DFT results

## hexagonal Sc$_5$PtSb$_3$ [No. 193]
DFT-PBE results
volume: 21.8 Å³/atom

## monoclinic ordered Ge$_{1.5}$Si$_{1.5}$N$_4$ [No. 6]
PET-MAD-S 1.6 (machine-learned potential) results
volume: 11.3 Å³/atom

## Pt3PdZn4 [Pmm2], +0.75% biaxial strain in the (001) plane
DFT-PBEsol results
volume: 14.2 Å³/atom

## trigonal ordered Sn$_{0.375}$Si$_{0.125}$Ge$_{0.5}$ [No. 156], +1% uniaxial deformation along [0001]
GFN1-xTB (tight binding) results
volume: 27.1 Å³/atom

## tetragonal ordered PbS$_{0.2}$Te$_{0.8}$ [No. 139], biaxially strained by +2% in the (001) plane
AM05 results
volume: 34.0 Å³/atom

## cubic MnCo [No. 221], biaxially strained by +1.5% in the (111) plane
MEAM (force field) results
volume: 11.6 Å³/atom

## trigonal Sn$_2$GeSe$_6$ [No. 162], external pressure of 3 GPa
SevenNet-0+D3(BJ) (machine-learned potential) results
volume: 22.8 Å³/atom

## Zr2MoRu3Si3 [Amm2], -0.75% biaxial strain in the (001) plane
DFT-PBEsol results
volume: 14.8 Å³/atom

## Sr2ZnMoO6 [Fm-3m], -3% biaxial strain in the (110) plane
DFT-PBE results
volume: 12.4 Å³/atom
experiment: unstrained Sr2ZnMoO6 (I4/m): volume 12.46 Å³/atom (diffraction)

## tetragonal ordered LiTa$_{0.5}$Nb$_{0.5}$O$_3$ [No. 107]
MS2 results
volume: 12.6 Å³/atom

## monoclinic potassium wolframate (K$_2$WO$_4$) [No. 12], biaxially strained by -0.8% in the (001) plane
PET-OMAD-S (machine-learned potential) results
volume: 18.0 Å³/atom
experiment: unstrained K2WO4 (C2/m): volume 18.36 Å³/atom (diffraction)

## rhombohedral ordered RuGe$_{0.75}$Si$_{0.25}$ [No. 146], biaxially strained by -0.5% in the (0001) plane
DFT-PBE results
volume: 14.2 Å³/atom

## SrCa3Zn2As4 [Amm2]
DFT (r2SCAN) results
volume: 29.2 Å³/atom

## CsCl-type cobalt monoaluminide, external pressure of 3 GPa
DFT-PBE results
volume: 11.5 Å³/atom

## CuPt-ordered In2PAs [R3m]
DFT-PBEsol results
volume: 26.8 Å³/atom

## cubic perovskite rubidium copper trifluoride
PET-OMat-S (machine-learned potential) results
volume: 14.2 Å³/atom